Simulation summary

## BaPdGeSi2 in I4mm
DFT (PBEsol) results
remark: without LO-TO splitting
highest zone-center phonon: 294 cm⁻¹

## Nb4Co5Sb5 in I-4, neutral Co monovacancy (7-fold site), vs. pure elements, 28 atoms/cell
r2SCAN meta-GGA results
formation energy: 2.0 eV

## CaMgIn in P4/nmm
MACE-MPA-0 (machine-learned potential) results
bulk modulus: 33 GPa

## MoCo2Ni in I-4m2
HSE12s results
calculated band gap: 0.0 eV

## BaAuSbSe3 in P21/m, Cd substituting for Sb, 1 in 4
r2SCAN meta-GGA results
lattice constant a: 8.350 Å
lattice constant b: 4.176 Å
lattice constant c: 10.40 Å
mean distance from the doped site to its 5 nearest neighbours: 2.796 Å
change in volume per atom: 1.395 %

## NaAlSe2(110) surface in I-42d, 11.7 Å thick layer
DFT (PBEsol) results
calculated smallest direct gap: 2.745 eV

## NiAgS4 in P2/c, neutral S-on-Ni antisite defect, supercell of 24 atoms
BEEF-vdW results
density of states within about 0.4 eV of the Fermi level: 0.537 states/eV per atom

## Co2NiAl(11-20) surface in R3m, 6.4 Å thick layer
r2SCAN meta-GGA results
remark: doubtful
work function: 4.4 eV

## Pt2PdSi4 in R-3m
MACE-MPA-0 (machine-learned potential) results
remark: without LO-TO splitting
highest zone-center phonon: 343 cm⁻¹

## Sr3IrN3 in P63/m, (0001) surface, 13.1 Å film
r2SCAN+D3(BJ) results
density of states within about 0.2 eV of the Fermi level: 0.808 states/eV per atom

## Zr3GeO8 in I-42m, Re at the Ge position, substituted fraction x = 1/4
DD-r2SCANH results
remark: doubtful: differences from other cells or methods may come from unequal k-meshes, smearings or other settings
largest spin moment on one atom: 0.556 μB

## TaNb2Mn3 in P4/mmm, neutral H in an interstitial position, vs. pure elements, 24 atoms/cell
AM05 results
remark: doubtful: it includes the strain energy of another functional's geometry
formation energy: 0.1 eV

## InGaAlP3 in Pm, Sb at the Ga position (site 1 of 2), substituted fraction x = 1/4
r2SCAN meta-GGA results
remark: doubtful
substitution energy: 2.8 eV

## Hf2Co2Au(100) surface in P4/mbm, 10.4 Å thick layer
r2SCAN meta-GGA results
calculated band gap: 0.0 eV

## RbKMnF6(110) surface in F-43m, 8.8 Å thick layer
HSE06 hybrid DFT results
magnetic moment: 0.3 μB per atom

## LaY2ScP4 in P2/m
r2SCAN meta-GGA results
lattice constant a: 6.980 Å
lattice constant b: 4.038 Å
lattice constant c: 6.990 Å

## YB2C in Pbam, (100) surface, 13.4 Å film
DFT (PBEsol) results
work function: 3.1 eV

## Fe2HfF8 in I-42m
PET-OMat-S (machine-learned potential) results
shear modulus (Hill average): 30.05 GPa
Young's modulus (Hill average): 82.35 GPa
elastic constant C11: 134.1 GPa
elastic constant C12: 84.67 GPa
elastic constant C13: 85.37 GPa
elastic constant C33: 181.9 GPa

## WMo2S6, sheet
DFT (PBEsol) results
electron affinity: 4.2 eV

## NiGaO3 in R-3
PET-OMat-S (machine-learned potential) results
remark: without LO-TO splitting
highest zone-center phonon: 634 cm⁻¹

## Sn3BiTe4(10-10) surface in R-3m, 6.6 Å thick layer
r2SCAN meta-GGA results
surface energy: 0.2 J/m²

## Y8CoIr3Pd2 in Pm
r2SCAN meta-GGA results
density of states within about 0.4 eV of the Fermi level: 0.508 states/eV per atom
energy of mixing from Y4Ir2Pd and Y4Co2Pd in the R-3m structure: 1.777 meV/atom

## Al4GeSiO10 in Amm2, neutral H in an interstitial position, supercell of 48 atoms
r2SCAN meta-GGA results
largest shift of a host atom: 0.272 Å

## Sc2Bi2Sb2Te9, neutral Sb-on-Sc antisite defect (site 1 of 2) in a sheet, vs. pure elements, 30 atoms/cell
MS1 results
remark: doubtful: it includes the strain energy of another functional's geometry
formation energy: 3.1 eV

## Cu6Zn5Ge in P2/m, Ni at the Cu position (next to 4 Cu, 2 Ge and 6 Zn), substituted fraction x = 1/12
DFT (PBEsol) results
substitution energy: -0.5 eV

## YPd2Au8 in C2/m
r2SCAN meta-GGA results
lattice constant a: 15.04 Å
lattice constant b: 4.108 Å
lattice constant c: 6.545 Å
density: 15.94 g/cm³
mean distance to the nearest neighbour: 2.860 Å
β of the conventional cell: 104.7 °

## Ir3Co(100) surface in Imm2, 6.7 Å thick layer
DFT (PBEsol) results
density of states within about 0.2 eV of the Fermi level: 1.600 states/eV per atom
spin polarisation near the Fermi level: -10.88 %
largest spin moment on one atom: 1.695 μB

## Cd3Zn5S6Te2 in P3m1, P at the S position (site 2 of 6), substituted fraction x = 1/18
r2SCAN meta-GGA results
substitution energy: 2.2 eV

## CoAgCu in C2/m
MACE-MPA-0 (machine-learned potential) results
shear modulus (Hill average): 36.89 GPa
Young's modulus (Hill average): 100.3 GPa
Poisson's ratio (Hill average): 0.359
longitudinal speed of sound in a polycrystal: 4.262 km/s
transverse speed of sound in a polycrystal: 1.998 km/s
elastic Debye temperature: 279.2 K

## SrNi4Sn2(101) surface in I4/mcm, 5.5 Å thick layer
r2SCAN meta-GGA results
surface energy: 1.2 J/m²

## BaAgBiSe3 in P21/m, (010) surface, 6.4 Å film
WC results
ionization energy: 4.6 eV

## PtS2 in Pbca, sheet, 1 layer
vdW-DF-cx results
calculated band gap: 1.9 eV
experiment: PtS2 (1T layered, P-3m1): band gap = 1.03 eV (few layers, film, 3.8 nm, 77 K, STS)